{"formula": "C4Hf5N", "sg": "R-3m", "xc": "LDA", "density of electronic states g(E) within roughly 0.4 eV on either side of the Fermi level [states/eV per atom]": 0.154}
{"formula": "AlCuTi2", "sg": "Cmmm", "case": "substitutional Zr impurity at the Ti site (Zr_Ti), 12.5% Zr doping", "xc": "PBEsol", "density of electronic states g(E) within roughly 0.4 eV on either side of the Fermi level [states/eV per atom]": 0.920}
{"formula": "PbTl", "sg": "R-3m", "xc": "optB88-vdW", "density of electronic states g(E) within roughly 0.4 eV on either side of the Fermi level [states/eV per atom]": 0.507}
{"formula": "Hg", "sg": "P6/mmm", "case": "neutral O interstitial defect (O_i), simulation box of 27 atoms", "xc": "PBEsol", "density of electronic states g(E) within roughly 0.4 eV on either side of the Fermi level [states/eV per atom]": 0.286}
{"formula": "AuMnSn", "sg": "F-43m", "case": "neutral vacant Sn site (Va_Sn), simulation box of 24 atoms", "xc": "PBE", "density of electronic states g(E) within roughly 0.4 eV on either side of the Fermi level [states/eV per atom]": 0.370, "spin polarization near EF [%]": 1.77, "net magnetic moment of the simulation cell (spin only) [μ_B]": 32.96, "maximum site-projected spin moment [μ_B]": 4.132}
{"formula": "Ge2Si4Ta3", "sg": "C2", "case": "neutral Ge-on-Si antisite (Ge_Si) (next to 2 Ge, 7 Si and 5 Ta), simulation box of 27 atoms", "xc": "r2SCAN", "density of electronic states g(E) within roughly 0.4 eV on either side of the Fermi level [states/eV per atom]": 0.294}
{"formula": "Sn2GeSi", "sg": "R3m", "xc": "r2SCAN", "density of electronic states g(E) within roughly 0.4 eV on either side of the Fermi level [states/eV per atom]": 0.175}
{"formula": "Au5CuSn6", "sg": "P-3m1", "case": "neutral Au vacancy (site 3 of 3), 36-atom cell", "xc": "LDA", "remark": "doubtful", "density of electronic states g(E) within roughly 0.4 eV on either side of the Fermi level [states/eV per atom]": 0.356}
{"formula": "Nb3Te4", "sg": "P6_3/m", "xc": "optB88-vdW", "density of electronic states g(E) within roughly 0.4 eV on either side of the Fermi level [states/eV per atom]": 0.436}
{"formula": "HfTi3", "sg": "P4/mmm", "xc": "LDA", "density of electronic states g(E) within roughly 0.4 eV on either side of the Fermi level [states/eV per atom]": 1.728}
{"formula": "Br3Zr", "sg": "P6_3/mcm", "case": "substitutional I impurity at the Br site (I_Br), 5.56% I doping", "xc": "PW91", "remark": "doubtful", "density of electronic states g(E) within roughly 0.4 eV on either side of the Fermi level [states/eV per atom]": 0.297}
{"formula": "WC-type NbN", "sg": "P-6m2", "case": "Ta substituting for Nb, 5.56% Ta", "xc": "r2SCAN", "density of electronic states g(E) within roughly 0.4 eV on either side of the Fermi level [states/eV per atom]": 0.096}
{"formula": "BiIn5", "sg": "R-3m", "case": "neutral In-on-Bi antisite (In_Bi), simulation box of 24 atoms", "xc": "PBE", "density of electronic states g(E) within roughly 0.4 eV on either side of the Fermi level [states/eV per atom]": 0.422}
{"formula": "As2Mn3", "sg": "C2/m", "lab value": "ordered moment = 4.48 μB (for Mn, give or take 0.13, the largest of four Mn sites, at 3 K, by neutron diffraction, on a powder)", "xc": "PBEsol", "density of electronic states g(E) within roughly 0.4 eV on either side of the Fermi level [states/eV per atom]": 0.925, "spin polarization near EF [%]": -10.99, "maximum site-projected spin moment [μ_B]": 2.786}
{"formula": "HfTa2C3", "sg": "Immm", "case": "neutral C vacancy (site 1 of 2), 30-atom cell", "xc": "LDA", "density of electronic states g(E) within roughly 0.4 eV on either side of the Fermi level [states/eV per atom]": 0.273}
{"formula": "BBi2Ga", "sg": "P3m1", "case": "neutral vacant Ga site (Va_Ga), simulation box of 36 atoms", "xc": "PBE", "density of electronic states g(E) within roughly 0.4 eV on either side of the Fermi level [states/eV per atom]": 0.222}
{"formula": "AgAl6", "sg": "C2/m", "xc": "PBE", "remark": "doubtful", "density of electronic states g(E) within roughly 0.4 eV on either side of the Fermi level [states/eV per atom]": 0.364}
{"formula": "Pt3Se8V", "sg": "P-3m1", "xc": "PW91", "density of electronic states g(E) within roughly 0.4 eV on either side of the Fermi level [states/eV per atom]": 0.391, "spin polarization near EF [%]": 41.35}
{"formula": "MoNbS2Se2", "sg": "P-6m2", "case": "neutral vacant Mo site (Va_Mo), simulation box of 24 atoms", "xc": "LDA", "density of electronic states g(E) within roughly 0.4 eV on either side of the Fermi level [states/eV per atom]": 0.703}
{"formula": "YLuB4C4", "sg": "P4/m", "xc": "LDA", "density of electronic states g(E) within roughly 0.4 eV on either side of the Fermi level [states/eV per atom]": 0.158, "excess enthalpy over a mechanical mixture of P4/mbm YB2C2 and P4/mbm LuB2C2 [meV atom⁻¹]": 2.264}
{"formula": "MgZn2-type Ni3SiW2", "case": "neutral vacant W site (Va_W), simulation box of 36 atoms", "xc": "PBEsol", "density of electronic states g(E) within roughly 0.4 eV on either side of the Fermi level [states/eV per atom]": 0.947}
{"formula": "AlCoRhTi", "sg": "P4mm", "case": "neutral vacant Al site (Va_Al), simulation box of 32 atoms", "xc": "PBEsol", "density of electronic states g(E) within roughly 0.4 eV on either side of the Fermi level [states/eV per atom]": 0.548}
{"formula": "HfMoSi", "sg": "Pnma", "xc": "PBE", "density of electronic states g(E) within roughly 0.4 eV on either side of the Fermi level [states/eV per atom]": 0.426}
{"formula": "NaCl-type LaTe", "xc": "r2SCAN", "density of electronic states g(E) within roughly 0.4 eV on either side of the Fermi level [states/eV per atom]": 0.687}
{"formula": "C5Ta2Zr3", "sg": "C2/m", "xc": "r2SCAN", "density of electronic states g(E) within roughly 0.4 eV on either side of the Fermi level [states/eV per atom]": 0.257}
{"formula": "CSZr2 MAX phase", "xc": "r2SCAN", "density of electronic states g(E) within roughly 0.4 eV on either side of the Fermi level [states/eV per atom]": 0.208}
{"formula": "rock-salt GaTe", "sg": "Fm-3m", "case": "neutral Te vacancy, 32-atom cell", "xc": "revPBE", "density of electronic states g(E) within roughly 0.4 eV on either side of the Fermi level [states/eV per atom]": 0.398}
{"formula": "Al2C3Zr5", "sg": "R-3m", "xc": "optB86b-vdW", "density of electronic states g(E) within roughly 0.4 eV on either side of the Fermi level [states/eV per atom]": 0.345}
{"formula": "MoSi2Ti", "sg": "Pmm2", "case": "substitutional Ge impurity at the Si site (Ge_Si) (next to 2 Mo, 6 Si and 4 Ti), 1 out of 16", "xc": "PBEsol", "density of electronic states g(E) within roughly 0.4 eV on either side of the Fermi level [states/eV per atom]": 0.461}
{"formula": "AgCuRu", "sg": "I4mm", "xc": "PBEsol", "density of electronic states g(E) within roughly 0.4 eV on either side of the Fermi level [states/eV per atom]": 0.901}
{"formula": "1T-TiS2", "sg": "P-3m1", "case": "neutral S vacancy, under +3% of biaxial strain in the (0001) plane, 27-atom cell", "xc": "GFN1-xTB (tight binding)", "remark": "doubtful: it relaxed to a cell whose proportions differ from the given one's by over 8%", "density of electronic states g(E) within roughly 0.4 eV on either side of the Fermi level [states/eV per atom]": 0.642}
{"formula": "cubic Laves phase HfNi2", "xc": "PBE", "density of electronic states g(E) within roughly 0.4 eV on either side of the Fermi level [states/eV per atom]": 0.765}